Calculated properties

We ran HISS+SOC on tetragonal In6Pd (space group P4/mmm, #123) and found that its density of states within about 0.2 eV of the Fermi level is 0.367 states/eV per atom. Experiment gives Pb (P63/mmc) a bulk modulus of 46.63 GPa (hcp, high-pressure phase, extrapolated to zero pressure, diamond anvil XRD). When hcp Pb (space group P6_3/mmc, #194) (starting from hexagonal close packing) is calculated with PBEsol, the bulk modulus is 48 GPa. When hexagonal O2RbY (space group P6_3/mmc, #194) (at the lattice parameters of CsYO2) is calculated with RS-DDH, the calculated band gap is 5.50 eV. When triclinic K2SSb2Se3 (space group P1, #1) is calculated with HSE06, the lattice constant a is 6.556 Å, the lattice constant b is 6.694 Å, the lattice constant c is 7.148 Å, the density is 3.669 g/cm³, the mean distance to the nearest neighbour is 2.714 Å and the mean distance from K to its 6 nearest neighbours is 3.356 Å. We ran HSE12s on LaAu5 (space group F-43m) and found that its volume is 20.5 Å³/atom. We ran r²SCAN+D3(BJ) on rhombohedral CuS3Sn (space group R-3, #148) (-2.25% strain applied along the [0001] axis) and found that its volume is 20.4 Å³/atom. We ran PBEsol+SOC on tetragonal CdPt2SrZn (space group I-4m2, #119) and found that its density of states within about 0.2 eV of the Fermi level is 0.409 states/eV per atom. When TaGaF6 (space group Fm-3m) is calculated with PBEsol, the mean electron mass is 3.28 m_e. We ran r2SCAN on monoclinic F3W (space group C2/m, #12) (biaxially strained by +2.4% in the (001) plane, cell otherwise fixed) and found that its calculated band gap is 0.69 eV. When orthorhombic BaCa2Na3P2Sb (space group Amm2, #38) is calculated with MACE-MPA-0 (machine-learned potential), the shear modulus (Hill average) is 24.24 GPa, the Young's modulus (Hill average) is 60.20 GPa, the highest zone-centre vibration of the computed cell is 233.8 cm⁻¹, the energy of mixing from Na3Ba3P2Sb and Na3Ca3P2Sb in the P-62m structure is 7.094 meV/atom, the Poisson's ratio (Hill average) is 0.242 and the longitudinal speed of sound in a polycrystal is 4.686 km/s. When tetragonal HfS8Si2Ti (space group I-4m2, #119) (-2.25% strain applied along the [100] axis) is calculated with PBEsol (remark: without LO-TO splitting), the top optical phonon is 606 cm-1. When LaY3O4F4 (space group I4mm) is calculated with WC (remark: doubtful: it includes the strain energy of another functional's geometry), the energy of formation is -3.90 eV/atom. When cubic Cu3O4P (space group P-43m, #215) is calculated with PBEsol, the lowest optical phonon at the zone centre (negative if imaginary) is -118.8 cm⁻¹. When tetragonal MoNbSi2Y2 (space group P-4m2, #115) is calculated with r2SCAN, the density is 5.817 g/cm³, the mean distance to the nearest neighbour is 2.762 Å, the lattice constant a is 3.941 Å, the lattice constant c is 7.773 Å and the mean distance from the Mo site to its 8 nearest neighbours is 2.728 Å. We ran r2SCAN on orthorhombic Co2LaLuSi2 (space group Imma, #74) (-2.4% strain applied along the [100] axis) (remark: doubtful: the gap is so narrow that the bands may be crossed or inverted) and found that its calculated band gap is 0.10 eV. We ran HSE06 on rhombohedral CGe4 (space group R3m, #160) (biaxially strained by +3% in the (0001) plane, cell otherwise fixed) and found that its density of states within about 0.2 eV of the Fermi level is 0.070 states/eV per atom, its energy relative to the unstrained cell is 21.02 meV/atom and its mean in-plane stress, positive in tension is 5.697 GPa. We ran AK13 on In2S2Te (space group I41md) and found that its calculated band gap is 2.80 eV. We ran r2SCAN on tetragonal Al2Y3Zn (space group P4/mmm, #123) and found that its density of states within about 0.2 eV of the Fermi level is 0.450 states/eV per atom, its Drude plasma energy (mean over directions) is 3.329 eV, its Drude plasma energy (in the basal plane) is 3.534 eV, its Drude plasma energy (along c) is 2.874 eV, its resistivity times mean free path, ρλ (mean over directions) is 22.99 10⁻¹⁶ Ω m² and its resistivity times mean free path, ρλ (in the basal plane) is 20.28 10⁻¹⁶ Ω m². Experimentally, unstrained O3Sb2 (Fd-3m) has a volume of 17.34 Å³/atom (diffraction). When monoclinic O3Sb2 (space group P2_1/c, #14) (biaxial ε_∥ = -3.6%, (010) plane) is calculated with rVV10, the volume is 16.5 Å³/atom. We ran HLE17 on hexagonal Mg3O4Zn (space group P-6m2, #187) (biaxial ε_∥ = -0.75%, (0001) plane) and found that its calculated smallest direct gap is 4.022 eV. When rhombohedral Cd5PbSSe5 (space group R3, #146) is calculated with r2SCAN, the hole mass (harmonic mean over directions) is 0.992 m_e. We ran HSE06 on orthorhombic AuPdRhZr (space group Pmmm, #47) (-0.8% strain applied along the [010] axis) and found that its lowest optical phonon at the zone centre (negative if imaginary) is 110.0 cm⁻¹. When orthorhombic PtSSn (space group Pca2_1, #29) is calculated with PBEsol, the energy of formation is -0.65 eV/atom. We ran r2SCAN on cubic Ag2CuIn (space group F-43m, #216) and found that its density is 9.648 g/cm³, its mean distance to the nearest neighbour is 2.803 Å, its lattice constant a is 6.474 Å and its mean distance from the Cu site to its 10 nearest neighbours is 2.890 Å. We ran PBEsol on tetragonal Au2MgMo (space group P4/mmm, #123) and found that its elastic Debye temperature is 256.9 K. We ran HSE06 on tetragonal MgSc2Zn (space group P4/mmm, #123) and found that its calculated band gap is 0.00 eV. We ran r2SCAN on trigonal Al2AsGaP2 (space group P3m1, #156) (biaxial ε_∥ = +0.75%, (0001) plane) and found that its energy relative to the unstrained cell is 1.355 meV/atom and its mean in-plane stress, positive in tension is 1.404 GPa. When rhombohedral Au2In4Ni (space group R-3m, #166) (at the lattice parameters of PdAu2In4) is calculated with r2SCAN, the density of states within about 0.2 eV of the Fermi level is 0.414 states/eV per atom. When CuAsTe (space group P-3m1) is calculated with PBEsol, the lowest optical phonon at the zone centre (negative if imaginary) is 38.70 cm⁻¹. When ScBr3 (space group Pm-3m) is calculated with r²SCAN+D3(BJ), the volume is 36.2 Å³/atom. We ran r2SCAN on hexagonal F2IK (space group P6_3/mmc, #194) (biaxial ε_∥ = +1.5%, (10-10) plane) and found that its energy relative to the unstrained cell is 1.037 meV/atom and its mean in-plane stress, positive in tension is 0.421 GPa. When marcasite-type N2Ru (uniaxial [001] strain of +4.5%, laterally clamped) is calculated with SCAN, the energy relative to the unstrained cell is 23.87 meV/atom and the uniaxial stress, positive in tension is 18.12 GPa.